Simulation summary

CrPd3Au12 (P4/mmm); r2SCAN; avg. Bader charge (Cr): 1.04 e; avg. Bader charge (Pd): 0.07 e; avg. Bader charge (Au): -0.10 e
C18H10Cl4N2 (P-1); r2SCAN+rVV10 shifted to the HSE06 gap; direct absorption onset at α = 1 μm⁻¹: 3.69 eV; computed absorption onset relative to the band gap: 0.01 eV; direct absorption onset at α = 10 μm⁻¹: 4.16 eV; direct contribution to the absorption coefficient at 589 nm: 0.00 per μm; maximum theoretical PV efficiency for a 0.5-micrometer-thick absorber (direct absorption only): 0.6 %
YCoRhSi2 (I-4m2); r2SCAN; reflectivity at 450 nm: 42 %; reflectivity at 550 nm: 43 %; reflectivity at 633 nm: 51 %; reflectivity at 650 nm: 54 %
SrTmInBr6 (P-31c); r2SCAN+rVV10 (remark: 4f levels left out); E_above_hull: 40 meV atom⁻¹; density: 4.32 g/cm³
C-type VP3O9; r2SCAN+U; avg. Bader vol. (V): 7.9 Å3; avg. Bader vol. (P): 2.8 Å3; avg. Bader vol. (O): 15.8 Å3
SnWO4 (P2_13); r2SCAN; compression modulus: 19 GPa [experiment: bulk modulus 22.9 GPa (powder, synchrotron XRD in a diamond-anvil cell)]
MgFeRhO4 (P4_122); r2SCAN+U; G: 57.6 GPa; elastic modulus: 156 GPa; Poisson's ratio ν: 0.36; density: 5.36 g/cm³; bulk modulus under hydrostatic loading: 181 GPa; universal elastic anisotropy (A_U): 0.30
Ba2Ag3Zn4Ga (P-4m2); r2SCAN; cell volume per atom: 23.0 Å3/atom